Calculated properties

Crystal & Symmetry & Case & Functional & Remark & Calculated smallest valence-to-conduction band gap at the same k-point [eV] & observed \\
\hline
wurtzite boron nitride & - & - & GW (G0W0@PBE) & - & 10.18 & BN (hexagonal (layered), P63/mmc): smallest direct gap = 6.42 eV (film, 300 K, photocurrent excitation spectroscopy) \\
CuPt-ordered InGaP$_{2}$ & R3m & - & r2SCAN meta-GGA & - & 1.080 & band gap = 1.85 eV (CuPt-ordered, 298 K, ordered alloy, smallest gap observed) \\
Al2AsSb & R3m & -0.75% biaxial strain in the (0001) plane & PBEsol0 & - & 1.856 & - \\
InAlP$_{2}$ (indium aluminum phosphide) & R3m & at 8 GPa & SCAN & - & 2.581 & Al0.5In0.5P (alloy, F-43m): smallest direct gap = 2.61 eV (film, 6e+17 carriers per cm³, p-type cladding layer in laser structure, photoreflectance) \\
Nb$_{2}$S$_{5}$ (niobium sulfide) & Pbam & - & DFT-LDA & - & 0.449 & - \\
GeSi2N4 & Imma & +1.2% uniaxial strain along [100] & PBE0@PBE & - & 3.796 & - \\
beryllium selenide (BeSe) & P4$_{2}$/mnm & - & GW (G0W0@PBE) & - & 4.603 & BeSe (zincblende, F-43m): smallest direct gap = 5.5 eV (direct gap at zone centre) \\
2H-SnS2 & P-3m1 & +1.5% shear strain between [11-20] and [0001] & HSE06@PBE & - & 2.587 & unstrained SnS2 (P-3m1): smallest direct gap = 2.88 eV (optical measurement) \\
B1 silver chloride & - & - & PW91+SOC & - & 3.157 & smallest direct gap = 5.15 eV (single crystal, direct transition at zone centre) \\
ZrTiS$_{4}$ (zirconium titanium sulfide) & P$\bar{4}$m2 & - & DFT-LDA & doubtful: the gap is so narrow that the bands may be crossed or inverted & 0.223 & - \\
sodium indate (NaInO$_{2}$) & R$\bar{3}$m & - & revPBE+D3(BJ) & - & 2.254 & band gap = 3.9 eV (rhombohedral delafossite, powder, diffuse reflectance spectroscopy) \\
IrSb3 & Im-3 & - & SCAN & - & 0.318 & - \\